| Crystal | Symmetry | Case | Theory | Remark | Result | expt. |
|---|---|---|---|---|---|---|
| ordered In₀.₆Al₀.₄N | Imm2 | - | DFT-PBEsol | - | lowest zone-center optical phonon frequency (negative if imaginary) 85.63 cm⁻¹; average κL at 300 K 55.12 W/m-K; orientation-averaged phonon thermal conductivity at 300 K for isotopically pure material 55.55 W/m-K | - |
| AsB₃N₂ | I4̄m2 | +2.25% uniaxial strain along [110] | SCAN | - | theoretical smallest direct gap 1.335 eV | - |
| InAlSn2 | P4/mmm | - | PET-OMAD-S (machine-learned potential) | doubtful: it relaxed to a cell whose proportions differ from the given one's by over 8%; without LO-TO splitting | highest Γ-point phonon frequency 199 cm⁻¹ | - |
| Hf₃ScZr₂ | P6̄2m | - | r2SCAN-L | - | enthalpy of formation 0.0 eV/atom | - |
| MgS₂Te₄Zn₅ | P3m1 | at 6 GPa | DFT-r2SCAN | - | mean atomic volume 24 Å3/atom | - |
| Al₆CaZn | P4/mmm | - | DFT-r2SCAN | - | near-Fermi-level density of states (DOS, window half-width ≈ 0.2 eV) 0.241 states/eV per atom | - |
| PtTe₂ (platinum ditelluride) | P3̄m1 | +2.25% shear strain between [1-100] and [11-20] | DFT-r2SCAN | - | mean nearest-neighbour distance 2.696 Å; d_min(Pt–first shell) 2.696 Å; longest Pt bond length in the first coordination shell 2.717 Å | - |
| Fe₅W₃ | R32 | - | r2SCAN+rVV10 | - | near-Fermi-level density of states (DOS, window half-width ≈ 0.2 eV) 0.525 states/eV per atom; spin polarization ratio near the Fermi energy 24.81 %; largest local spin magnetic moment μ_spin 2.378 μ_B | - |
| N₂NbZr | P4/mmm | - | PET-MAD-S 1.6 (machine-learned potential) | - | highest Γ-point phonon frequency of the simulation cell 476.0 cm⁻¹ | - |
| Ni3Cu | P4/mmm | - | r2SCAN+SOC | - | near-Fermi-level density of states (DOS, window half-width ≈ 0.2 eV) 0.997 states/eV per atom; largest local spin magnetic moment μ_spin 0.729 μ_B; maximum on-site orbital magnetic moment (absolute value) 0.047 μ_B | - |
| Cs2ThCl4IBr | Cm | - | DFT-PBEsol | - | ⟨ε∞⟩ 3.139; static refractive index n(0) averaged over directions 1.772 | - |
| AsMgSb | I2₁2₁2₁ | - | DFT-PBEsol | - | me* 0.15 m0 | - |
| K₄O₆SSe | P3m1 | -3% biaxial strain in the (0001) plane, other dimensions held | HISS | - | theoretical band-gap energy 6.5 eV | - |
| Ba₃Hf₂O₉Zr | Cmmm | - | DFT-PBEsol | without LO-TO splitting | highest Γ-point phonon frequency 762 cm⁻¹ | - |
| C15 TiCo2 | Fd-3m | - | DFT-r2SCAN | - | lowest zone-center optical phonon frequency (negative if imaginary) 16.73 cm⁻¹ | - |
| Li₂TiO₃ (lithium metatitanate) | Cmmm | on the lattice of Li2ZrO3 | DFT-HSE06 | - | theoretical smallest direct gap 3.736 eV | - |
| ordered ScGa₀.₅Al₀.₅ | Pmma | - | DFT-HSE06 | - | near-Fermi-level density of states (DOS, window half-width ≈ 0.2 eV) 0.342 states/eV per atom | - |
| AuBiIn | F4̄3m | - | PET-OMat-S (machine-learned potential) | - | mean atomic volume 27 Å3/atom | - |
| Fr2AgSbBr2Cl4 | I4/mmm | - | HISS | - | theoretical band-gap energy 2.3 eV | - |
| ordered Sr₀.₅Ca₀.₅O₂ | C2 | - | DFT-HSE06 | - | theoretical smallest direct gap 5.600 eV; hole eff. mass (directional harmonic avg.) 1.510 m0 | - |
| MoRhTaTi | P4mm | - | vdW-DF3-opt2 | - | near-Fermi-level density of states (DOS, window half-width ≈ 0.2 eV) 0.543 states/eV per atom; mean Fermi speed 3.028 10⁵ m/s | - |
| InIr₂Ti | P4/mmm | - | DFT-PBEsol | - | compression modulus 229 GPa | - |
| BaN₂Sr₄Te₂ | C2/m | - | r2SCAN+D3(BJ) | - | lowest zone-center optical phonon frequency (negative if imaginary) 53.88 cm⁻¹ | - |
| HfNYZr₂ | P4/mmm | - | DFT-HSE06 | doubtful: it includes the strain energy of another functional's geometry | enthalpy of formation -0.6 eV/atom | - |
| Se₄SnTe | C2/m | - | PET-OMat-S+D3(BJ) (machine-learned potential) | - | lowest zone-center optical phonon frequency (negative if imaginary) 50.73 cm⁻¹ | - |
| C₂In₂MoZr₃ | P3m1 | - | DFT-PBEsol | doubtful | λep 0.177 | - |
| BaN₂Zr | P4/nmm | at 4 GPa | DFT-PBEsol | - | theoretical smallest direct gap 0.884 eV | BaN2Zr (P4/nmm) at ambient pressure: smallest direct gap 1.99 eV (298 K, diffuse reflectance) |
| AuF₄Mg | P2₁/c | - | DFT-r2SCAN | - | enthalpy of formation -2.3 eV/atom | - |
| Ba₂LaNbO₆ | C2/m | - | DFT-HSE06 | - | theoretical band-gap energy 4.6 eV | - |
| AuGa₂LaZn | I4̄m2 | - | DFT (LDA) | - | mean atomic volume 19 Å3/atom | - |
| AgCuGeHgSe₄ | I4̄ | - | DFT-r2SCAN | doubtful | κL perpendicular to c at 300 K 0.823 W/m-K | - |
| kesterite Cu₂GeTe₄Zn | - | +2% uniaxial strain along [100] | vdW-DF3-opt2 | - | mean atomic volume 28 Å3/atom | - |